trigonal Hg5 S3 Se3 Zn1 in P3m1 by optB86b-vdW -> calculated energy gap between occupied and unoccupied states 0.000 eV
orthorhombic scandium orthophosphate in Cmcm by r2SCAN meta-GGA -> incompressibility 103 GPa
tetragonal Ba8 Ca1 in I4/mmm, (101)-oriented surface, slab thickness = 11.2 Å by DFT-LDA (remark: doubtful: it includes the strain energy of another functional's geometry) -> γ_surf 0.4 J/m2
Ge2 Ir1 La1, (001) slab, thickness ≈ 9 Å, Ni substituted for the outermost Ir by DFT (PBEsol) -> average nearest-neighbor distance 2.589 angstrom, thickness excluding van der Waals radii 6.681 angstrom, first-neighbor distance from a substitutional site to the film's host atoms 2.349 angstrom
orthorhombic Br1 O7 Pb4 in Imm2, near pair by CHGNet 0.3.0 (machine-learned potential) -> energy change ΔE on forming the pair from isolated defects 0.882 eV
Y3Ag2Al in P4/mmm by PET-OMAD-S (machine-learned potential) -> lowest ω_opt(Γ) (< 0 if imaginary) 70.79 1/cm
HgZn2SeTe2 in P3m1, neutral Hg-on-Zn antisite (site 4 of 4), 36-atom cell, from the pure elements by PET-OMat-S (machine-learned potential) -> formation energy 0.8 eV
Zr8In2C3N3 in P-3m1, neutral Zr-on-In antisite, 48-atom cell by r2SCAN meta-GGA -> density of electronic states g(E) within roughly 0.4 eV on either side of the Fermi level 0.335 states/eV per atom
monoclinic Cu1 Ga2 Sc2 in C2/m, (010)-oriented surface, slab thickness = 6.2 Å by r2SCAN meta-GGA -> calculated band gap 0.0 eV
Zr2PbC in P63/mmc, (11-20) surface, 8.4 Å film by HSE06 hybrid DFT (remark: doubtful: it includes the strain energy of another functional's geometry) -> γ_surf 1.9 J/m2
tetragonal Eu1 Fe2 P2 in I4/mmm by PBEsol+U+SOC -> total magnetic moment per atom 1.4 μ_B/atom; vs experiment: saturation moment per atom = 1.34 μB (ThCr2Si2-type, powder, 2 K, magnetization vs field)
tetragonal Mg1 Pt5 Zn4 in P4/mmm, (101)-oriented surface, slab thickness = 8.5 Å by HSE06 hybrid DFT -> density of electronic states g(E) within roughly 0.2 eV on either side of the Fermi level 0.217 states/eV per atom